Simulation summary

* V3Se (#223): DFT (r2SCAN) V/N 13.0 Å3/atom
* Ir6CoFe2 (#162), +3% biaxial strain in the (0001) plane: PET-OMat-S (machine-learned potential) V/N 14.3 Å3/atom
* Ta2NbAsP2 (Amm2): PET-OMAD-S (machine-learned potential) (remark: without LO-TO splitting) top zone-centre optical mode 374 cm-1
* Tl3Pd2 (#164), -2.4% biaxial strain in the (10-10) plane, other dimensions held: DFT (PBEsol) minimum optical phonon frequency ω_min at the Γ point (imaginary modes negative) 65.49 cm-1
* MoTe2 (P-6m2): revPBE0 calculated lowest direct bandgap 2.229 eV; vs experiment: MoTe2 (P63/mmc): smallest direct gap 1.06 eV (roughly, as the A exciton's energy, at an unstated temperature, by spectroscopic ellipsometry, on exfoliated multilayer flakes)
* MoMgSrBaO6 (#216), at 10 GPa: DD-r2SCANH calculated E_gap 4.27 eV
* zirconium dioxide (ZrO2) (#137), +2% uniaxial strain along [100]: DFT (r2SCAN) strain-induced change in total energy 3.176 meV atom⁻¹, uniaxial normal stress (compression negative) 4.590 GPa
* VO2 (P63/mmc): r2SCAN+D3(BJ) (remark: without LO-TO splitting) top zone-centre optical mode 757 cm-1; vs experiment: VO2 (low-temperature phase, P21/c): highest zone-centre phonon 710 cm⁻¹ (infrared-active, E perpendicular to a_m, infrared spectroscopy)